Simulation summary

Calculations on Ga2TeSSe (space group Cc, #9) with TASK yield a calculated smallest direct gap of 2.711 eV.

With HSE06, we obtain for PbHg3S2Te2 (space group Amm2, #38) a calculated smallest direct gap of 1.196 eV and a hole mass (harmonic mean over directions) of 0.551 m_e.

With HSE06, we obtain for KNa2TlBrCl3 (space group Pm, #6) (biaxially strained by -3% in the (001) plane) a calculated smallest direct gap of 4.621 eV, an energy relative to the unstrained cell of 4.969 meV/atom and a mean in-plane stress, positive in tension of -0.955 GPa.

With HSE06, we obtain for InPS3Se (space group P1, #1) (under uniaxial strain of -1.5% in the [001] direction) a calculated smallest direct gap of 3.313 eV.

With MN12-SX, we obtain for Ga4PAs3 (space group P-4m2, #115) a calculated smallest direct gap of 1.564 eV. In experiments on Ga4PAs3 (alloy, F-43m), the band gap is 1.72 eV (film, photoluminescence).

With HSE06, we obtain for Ba2PdH4 (barium palladium hydride) (space group I4/mmm, #139) a calculated smallest direct gap of 2.325 eV, a hole mass (harmonic mean over directions) of 1.591 m_e, a shear modulus (Hill average) of 11.41 GPa, a Young's modulus (Hill average) of 30.45 GPa, an elastic constant C11 of 65.64 GPa and an elastic constant C12 of 11.90 GPa.

Calculations on PtNi3O6 (platinum nickel oxide) (space group R3, #146) with TM yield a calculated smallest direct gap of 0.469 eV.

With rSCAN, we obtain for BiF3 (bismuth trifluoride) (space group Cmcm, #63) a calculated smallest direct gap of 5.481 eV.

With HISS, we obtain for In4AlAs4Sb (space group R3m, #160) (+1.5% shear deformation between [1-100] and [11-20]) a calculated smallest direct gap of 0.879 eV, an energy relative to the unstrained cell of 0.740 meV/atom and a shear stress of 0.564 GPa.

With DD-RSH-CAM+SOC, we obtain for NaBiZr2O6 (sodium bismuth zirconium oxide) (space group Imm2, #44) a calculated smallest direct gap of 4.712 eV.

With HISS, we obtain for SnPAsO6 (space group P312, #149) (same cell size and shape as SnVAsO6) (remark: doubtful) a calculated smallest direct gap of 2.344 eV.

With DD-r²SCANH, we obtain for CuBiW2O8 (copper bismuth tungsten oxide) (space group P1, #1) (biaxially strained by -0.5% in the (001) plane) a calculated smallest direct gap of 2.529 eV. In experiments on unstrained CuBiW2O8 (P1), the smallest direct gap is 1.91 eV (powder, UV-visible absorption).

With DD-r²SCANH+SOC, we obtain for Mg4STe3 (space group R3m, #160) a calculated smallest direct gap of 3.175 eV.

With N12-SX, we obtain for SrGeAs2O8 (space group C2/m, #12) (same cell size and shape as BaGeAs2O8) a calculated smallest direct gap of 5.147 eV.

With HSE06+D3, we obtain for Sb2S2Se (space group R-3m, #166) (biaxially strained by -1.5% in the (0001) plane) a calculated smallest direct gap of 1.031 eV and a mean in-plane stress, positive in tension of -1.755 GPa. Measurements on Sb2S2Se (alloy, Pnma) find a band gap of 1.42 eV (film, optical transmission).

Calculations on BePbS2 (beryllium lead sulfide) (space group C2/m, #12) with r²SCANh yield a calculated smallest direct gap of 1.829 eV.